First-principles data

GGA-PBEsol run on (101̄0)-oriented Y₃RhAl₃Sn₂ surface (#189), thickness t = 12.4 Å finished: electronic DOS in a window of about ±0.2 eV centered on the Fermi energy = 0.506 states/eV per atom
HISS run on (001)-oriented La₂GaN₃ surface (#15), thickness t = 17.8 Å finished: EA = 1.79 eV
SevenNet-l3i5 (machine-learned potential) run on VPd3 (Pm-3m) finished: Hill-averaged shear modulus GH = 66.15 GPa, modulus of elasticity (Hill average) = 176.6 GPa, elastic stiffness coefficient c11 = 234.0 GPa, elastic stiffness coefficient c12 = 150.7 GPa, elastic stiffness coefficient c44 = 90.20 GPa, Poisson's ratio (Hill) = 0.335 [experiment: VPd3 (I4/mmm): shear modulus 75.5 GPa (ultrasonic sound velocities at 10 MHz)]
HSE run on (101̄0)-oriented Ba₂Ag₃In₆ surface (#189), thickness t = 22.3 Å (remark: doubtful) finished: electronic DOS in a window of about ±0.2 eV centered on the Fermi energy = 0.341 states/eV per atom
GGA-PBEsol run on Ti₂WRh, (110) thin film, approximately 9 Å thick finished: work function = 4.52 eV
LAK run on Cu₂Al₃ (#164) finished: calculated VBM–CBM gap = 0.00 eV
r2SCAN+rVV10 run on AlCl₃ (#148), isolated sheet, 2L (remark: doubtful) finished: reciprocal of the direction-averaged inverse hole effective mass = 1.982 m0
r²SCAN run on GdCuO₂ (#166) finished: formation energy from the elements = -2.50 eV atom⁻¹
HISS run on (010)-oriented BaSr₄O₅ surface (#12), thickness t = 7.3 Å (remark: doubtful: it includes the strain energy of another functional's geometry) finished: specific surface energy = 1.12 J m⁻²
HSE run on Ta₂Co₃Si (#194) finished: calculated VBM–CBM gap = 0.00 eV
AM05 run on CoPtNi₂Al₄ (#99), Mn_Co center, 1 of 4 replaced finished: electronic DOS in a window of about ±0.4 eV centered on the Fermi energy = 0.468 states/eV per atom
r²SCAN run on Fe₇Al₄Ge₆ (#229), Co_Fe center (6-fold site), 1 of 14 replaced (remark: doubtful) finished: unit cell dimension a = 7.681 Å, doped-site bond distance d_avg, averaged over the 6 nearest neighbours = 2.324 Å, ΔV/V (per-atom volumes) = -0.532 %
PET-OMat-S (machine-learned potential) run on (110)-oriented VCrMnSi surface (#216), thickness t = 8.0 Å finished: specific surface energy = 2.30 J m⁻²
OFR2 run on SrYPb₆ (#225) finished: average volume per atom = 28.9 Å³ per atom
HSE run on FeNiGe (P-62m) (remark: doubtful: it includes the strain energy of another functional's geometry) finished: formation energy from the elements = -0.18 eV atom⁻¹
GGA-PBEsol run on CsNaPH (P3m1) finished: calculated VBM–CBM gap = 1.20 eV
GGA-PBEsol run on TaPt₂ (#139) finished: electronic DOS in a window of about ±0.4 eV centered on the Fermi energy = 0.398 states/eV per atom
HSE run on Sc₄Sb₃S (#65) finished: formation energy from the elements = -1.31 eV atom⁻¹
HSE run on Cs₂NbClI₅ (#107), Te_Cl center, 1 of 4 replaced finished: substitution energy = 1.44 eV
HISS run on La₇Bi₃N₂ (#65) finished: calculated VBM–CBM gap = 0.00 eV
DFT-LDA run on Ba₂AgIn₂ (#12), Tl_In center (3-fold site), 1 of 12 replaced finished: electronic DOS in a window of about ±0.4 eV centered on the Fermi energy = 0.609 states/eV per atom
r²SCAN run on (100)-oriented Fe₂Co₅Si surface (#55), thickness t = 7.2 Å finished: electronic DOS in a window of about ±0.2 eV centered on the Fermi energy = 0.531 states/eV per atom, electron spin polarization in an energy window around EF = -44.31 %, largest atomic spin magnetic moment = 3.232 μ_B
GGA-PBEsol run on HfCo8 (I4/mmm) finished: unit cell dimension a = 7.573 Å, cell length c = 3.568 Å
MACE-MPA-0 (machine-learned potential) run on V₃Ag₂ (#139) (remark: doubtful: it relaxed to a cell whose proportions differ from the given one's by over 8%; without LO-TO splitting) finished: highest optical phonon frequency at Γ = 226 1/cm